Simulation summary

| Crystal | Symmetry | System | Theory | Computed direct band gap [eV] | measured |
|---|---|---|---|---|---|
| HfSnO4 | P21/c | - | PBE0@PBE | 4.852 | - |
| cubic diamond (C) | - | (111)-oriented surface, film thickness: 14.4 Å, termination: H | HSE06@PBE | 3.316 | bulk C (diamond, Fd-3m): smallest direct gap = 7.3 eV (298 K) |
| AlBAs2 | R3m | (11-20)-oriented surface, 13.0 Å thick | PBEsol+D3(BJ) | 0.786 | - |
| LaLuO3 | Pnma | (100)-oriented surface, 12.0 Å thick | PBE | 3.273 | LaLuO3 (Pnma): optical gap = 5.6 eV (at an unstated temperature, on a single crystal) |
| WMoS2Se2 | Pm | freestanding sheet, 1L | HSE06@PBE | 2.012 | WMoS2Se2 (alloy, P63/mmc): optical gap = 1.74 eV (nanostructure, UV-Vis absorbance) |
| Cs2AuCuO2 | C2/m | - | r2SCANh | 2.083 | - |
| ordered Hf0.5Zr0.5Se2 | I-4m2 | (100)-oriented surface, 5.3 Å thick | PBEsol | 0.906 | - |
| InGaAlP3 | Cm | (010)-oriented surface, 3.9 Å thick | HSE06@PBE | 2.940 | - |
| In2SiS | R3m | (11-20)-oriented surface, 8.5 Å thick | LDA | 0.333 | - |
| Ge4SSeTe2 | Cm | (010)-oriented surface, 6.0 Å thick | HSE06@PBE | 1.244 | - |
| BaZrS3 | P3m1 | (11-20)-oriented surface, 6.7 Å thick | HSE06@PBE | 2.968 | bulk BaZrS3 (Pnma): band gap = 1.92 eV (single crystal, 295 K, band-to-band photoluminescence) |
| Cd3Se2Te | P3m1 | - | TPSS | 0.338 | - |